Compound; Space group; Case; experiment; Theory; Remark; Result
Al1 Ga1 Mg3 Se6; R3m; under uniaxial strain of +1.5% in the [1-100] direction; -; PET-OMAD-S+D3(BJ) (machine-learned potential); without LO-TO splitting; highest phonon wavenumber at q = 0 (without LO–TO splitting) 366 cm⁻¹
Zn5S2Se3; Imm2; -; ZnS0.4Se0.6 (alloy, F-43m): band gap 2.83 eV (film, optical transmittance); DFT-HSE06; -; computed band gap 2.68 eV